DFT results

r²SCAN+rVV10 gives an ordered Mg0.5Hg0.5Se(10-14) slab [No. 160] (top layer half a plane of MgHg, then Se, from the bulk band edges) an electron affinity of 5.54 eV.

r2SCAN gives Ge on La's site next to interstitial O in hexagonal La2O3 [P-3m1] a metastable (+/0) charge transition level above the VBM of 1.26 eV, a metastable (0/-) charge transition level above the VBM of 0.61 eV and a metastable (-/2-) charge transition level above the VBM of 3.85 eV.

r²SCAN+rVV10 gives the (100) surface of Ba2Sr3Sb4 [P21/c] (ending in Sb over Ba) a directionally averaged tensile surface stress of 0.2 N/m.

r²SCAN+rVV10 with HSE06 band edges gives Cd vacancy in AgCdAlTe3 [Cm] (remark: further charges may be stable) a number of unpaired electrons in the -1 charge state of 1 and a number of unpaired electrons in the -2 charge state of 0.00.

r²SCAN+rVV10 with HSE06 band edges predicts that Cl on the S site in CdS [No. 186] (2a site (0, 0, 0.13), most favorable growth conditions for the defect) has a formation energy ΔE_f with the Fermi level at the center of the bandgap of -0.18 eV.

r²SCAN with HSE06 band edges predicts that interstitial Hf in BaHfF6 [Cmme] (remark: further charges may be stable) has an emission linewidth at 300 K for hole capture by the +3 charge state of 0.82 eV.

r²SCAN+rVV10 predicts that an ordered Bi2Se0.5S2.5(001) slab [No. 12] (top layer half a plane of S, then S and Bi) has a surface energy σ of 0.29 J/m^2.

r2SCAN predicts that Sr3CoIrO6 [No. 167] has an on-site magnetic moment m_Co of 2.64 μ_B, an on-site magnetic moment m_Ir of 0.42 μ_B and an on-site magnetic moment m_O of 0.11 μ_B. Measurements on Sr3CoIrO6 (R-3c) find an ordered moment of 3.6 μB (for Co, 4 K, neutron powder diffraction) and an ordered moment of 0.6 μB (for Ir, 4 K, neutron powder diffraction).